With r²SCAN, we obtain for SnSe2O6 [Pa-3, #205] (uniaxial strain ε = -1.5% along [001]) a volume per atom of 15 Å³ per atom.
With LDA, we obtain for Tl2ClBr [P4/mmm] a volume per atom of 32 Å³ per atom.
With GGA-PBEsol, we obtain for Li2VF6 [P42/mnm, #136] a volume per atom of 10 Å³ per atom.
With MACE-MPA-0 (machine-learned potential), we obtain for cubic PbHfO3 [Pm-3m, #221] (pressurized to 3 GPa) a volume per atom of 14 Å³ per atom. When PbHfO3 (Pbam) at ambient pressure is measured, the volume is 14.10 Å³/atom (100 K, diffraction).
With LAK, we obtain for LiBiV4O12 [P-1] (at 5 GPa) a volume per atom of 12 Å³ per atom.
Calculations on zincblende GaN with GGA-PBE yield a volume per atom of 12 Å³ per atom. In experiments on GaN (P63mc), the volume is 11.52 Å³/atom (diffraction).
With PET-OMAD-S (machine-learned potential), we obtain for La2AuAgAl6 [P4mm, #99] (uniaxial strain ε = +2% along [010]) a volume per atom of 21 Å³ per atom.
With WC, we obtain for HfOS [P213, #198] a volume per atom of 15 Å³ per atom.